{"formula": "Mg4Pt2GaPb intermetallic", "sg": "P-6m2", "case": "on the lattice of Mg4Pt2GaGe", "xc": "mBEEF", "N(E) within ~0.2 eV of EF [states/eV per atom]": 0.153}
{"formula": "Y3GeC", "sg": "Pm-3m", "case": "on the lattice of Y3SnC", "xc": "HSE06 hybrid DFT", "N(E) within ~0.2 eV of EF [states/eV per atom]": 0.370}
{"formula": "TiIrCuAl5 intermetallic", "sg": "P3m1", "xc": "r2SCAN meta-GGA", "N(E) within ~0.2 eV of EF [states/eV per atom]": 0.344}
{"formula": "Nb5Te2", "sg": "I4/mmm", "case": "+2% biaxial strain in the (001) plane", "xc": "DFT-LDA", "N(E) within ~0.2 eV of EF [states/eV per atom]": 0.875}
{"formula": "Cr3Pt7 intermetallic", "sg": "C2/m", "xc": "r2SCAN meta-GGA", "N(E) within ~0.2 eV of EF [states/eV per atom]": 1.002, "spin polarisation of the electronic states near the Fermi level [%]": 61.14, "maximum local spin moment [μB]": 3.270, "observed": "Cr1.2Pt2.8 (alloy, Cu3Au type, Pm-3m): ordered moment 2.56 μB (for Cr, 300 K, assuming equal Cr moment on both sites, neutron diffraction plus magnetization)"}
{"formula": "strontium carbide (Sr3C)", "sg": "Cmme", "case": "at 1.5 GPa", "xc": "r2SCAN meta-GGA", "N(E) within ~0.2 eV of EF [states/eV per atom]": 0.977}
{"formula": "La4Au3Pb", "sg": "Pmm2", "xc": "WC", "N(E) within ~0.2 eV of EF [states/eV per atom]": 0.964}
{"formula": "Cu4ZnSn", "sg": "C2/m", "xc": "BEEF-vdW", "N(E) within ~0.2 eV of EF [states/eV per atom]": 0.257}
{"formula": "NpFe2", "sg": "Fd-3m", "xc": "MS-B86bl", "remark": "doubtful", "N(E) within ~0.2 eV of EF [states/eV per atom]": 2.072, "spin polarisation of the electronic states near the Fermi level [%]": -75.07, "maximum local spin moment [μB]": 3.370, "observed": "ordered moment 1.05 μB (powder, for Fe, 5 K, polarized neutron diffraction in high field)"}
{"formula": "AlB4NAs4", "sg": "R3m", "case": "at 5 GPa", "xc": "DFT (PBEsol)", "remark": "doubtful", "N(E) within ~0.2 eV of EF [states/eV per atom]": 0.212}
{"formula": "FePtF6", "sg": "R-3", "xc": "SCAN", "N(E) within ~0.2 eV of EF [states/eV per atom]": 0.284, "spin polarisation of the electronic states near the Fermi level [%]": -100, "maximum local spin moment [μB]": 4.005}
{"formula": "Ta5Nb4 intermetallic", "sg": "I4/mmm", "xc": "DFT-LDA", "N(E) within ~0.2 eV of EF [states/eV per atom]": 1.400}